Simulation summary

- Ni3TeO6-type Mn2ScSbO6: r2SCAN+rVV10 maximum local moment m_max 4.10 μB, volume magnetization μ0M 0.00 T, energy by which FM order is favored over the best competing order -32 meV per magnetic atom [experimental value: ordered moment 4.62 μB (for Mn, 4 K, neutron powder diffraction)]
- Li4FeN2 [P-1]: DFT-r2SCAN maximum local moment m_max 2.24 μB, volume magnetization μ0M 0.00 T